Within hybrid DFT (HSE06), rhombohedral Li7TaO6 [R3] is found to have a calculated energy gap of 6.13 eV.

Within hybrid DFT (HSE06), monoclinic AlCl3 [C2/m] is found to have a calculated energy gap of 6.58 eV.

As measured, Sr5Nb4O15 (P-3c1) has a band gap of 4.04 eV (powder, diffuse reflectance onset). trigonal Sr5Nb4O15 [P-3c1] was studied in hybrid DFT (HSE06), where its calculated energy gap equals 4.47 eV.

rhombohedral Sc3Se4 [R-3m] was studied in DFT (r2SCAN), where its calculated energy gap equals 0.00 eV.

hexagonal Bi2Si3O9 [P63/m] was studied in r2SCANh, where its calculated energy gap equals 5.15 eV.

Within hybrid DFT (HSE06), monoclinic CdV2O6 [C2/m] is found to have a calculated energy gap of 4.29 eV.

Measurements on PtSn4 (Ccce) find a band gap of 0 eV (orthorhombic PtSn4 type, metallic, no gap). orthorhombic PtSn4 [Ccce] was studied in r2SCAN+rVV10, where its calculated energy gap equals 0.00 eV.

Within DFT (r2SCAN), rhombohedral Sm2Cr2Fe15 [R-3m] (remark: 4f levels left out) is found to have a calculated energy gap of 0.00 eV.

When TlInSe2 (I4/mcm) is measured, the band gap is 1.12 eV (thermal gap from electrical transport). tetragonal TlInSe2 was studied in hybrid DFT (HSE06), where its calculated energy gap equals 1.10 eV.

Within DFT (r2SCAN), Mg3SeS2 [C2/c] is found to have a calculated energy gap of 3.03 eV.

Within hybrid DFT (HSE06), InAsSe [C2/m] is found to have a calculated energy gap of 0.74 eV.

When In2O3 (R-3c) is measured, the optical gap is 3.7 eV (corundum (α)). Within hybrid DFT (HSE06), corundum-type In2O3 [R-3c] is found to have a calculated energy gap of 2.74 eV.

In experiments on CaS (Fm-3m), the band gap is 4.5 eV. Within GW (G0W0@r2SCAN), rock-salt CaS [Fm-3m] is found to have a calculated energy gap of 4.42 eV.

Within r2SCAN+U, rutile FeF2 [P42/mnm] is found to have a calculated energy gap of 2.93 eV.

monoclinic InGaAl2O6 [C2/c] was studied in hybrid DFT (HSE06), where its calculated energy gap equals 3.56 eV.

monoclinic Zn3TeO6 [C2/c] was studied in hybrid DFT (HSE06), where its calculated energy gap equals 3.22 eV.

α-CaH2 was studied in hybrid DFT (HSE06), where its calculated energy gap equals 4.04 eV.

Ag2Ga2TeS3 [C2] was studied in hybrid DFT (HSE06), where its calculated energy gap equals 1.95 eV.

trigonal HfTe2 [P-3m1] was studied in vdW-DF-cx, where its calculated energy gap equals 0.00 eV.

Within DD-RSH-CAM with spin-orbit coupling, stannite CuZn2GaSe4 is found to have a calculated energy gap of 2.38 eV.

Ba3Zr2O7 [I4/mmm] was studied in G0W0 with spin-orbit coupling, where its calculated energy gap equals 5.21 eV.

Experiment gives Ni3V2O8 (Cmce) a band gap of 2.29 eV (Kagome staircase, single crystal, 300 K, optical absorption). orthorhombic Ni3V2O8 [Cmce] was studied in r2SCAN+U, where its calculated energy gap equals 2.83 eV.

monoclinic Ag2HgSnTeSe3 [Cm] was studied in r2SCANh, where its calculated energy gap equals 0.31 eV.

Within r2SCANh, rhombohedral PdZrF6 [R-3] is found to have a calculated energy gap of 3.95 eV.

tetragonal Ag2CdGeTe4 [I-4] was studied in hybrid DFT (HSE06), where its calculated energy gap equals 0.84 eV.

Within hybrid DFT (HSE06), Gd2ZrO5 [P21/c] is found to have a calculated energy gap of 5.48 eV.

tetragonal Mn2Fe [I4/mmm] was studied in DFT (r2SCAN), where its calculated energy gap equals 0.00 eV.

monoclinic Sr2YSbO6 [P21/c] was studied in DD-r2SCANH with spin-orbit coupling, where its calculated energy gap equals 7.18 eV.

MoOBr3 [P21/c] was studied in r2SCAN+U+rVV10, where its calculated energy gap equals 1.16 eV.

tetragonal KInTe2 [I4/mcm] was studied in G0W0 with spin-orbit coupling, where its calculated energy gap equals 2.09 eV.

Within r2SCAN+rVV10, tetragonal Gd2AuBi4 [P-4m2] is found to have a calculated energy gap of 0.00 eV.

Within HSE06+D3, Sn2Sb2Te4S [P-3m1] is found to have a calculated energy gap of 0.16 eV.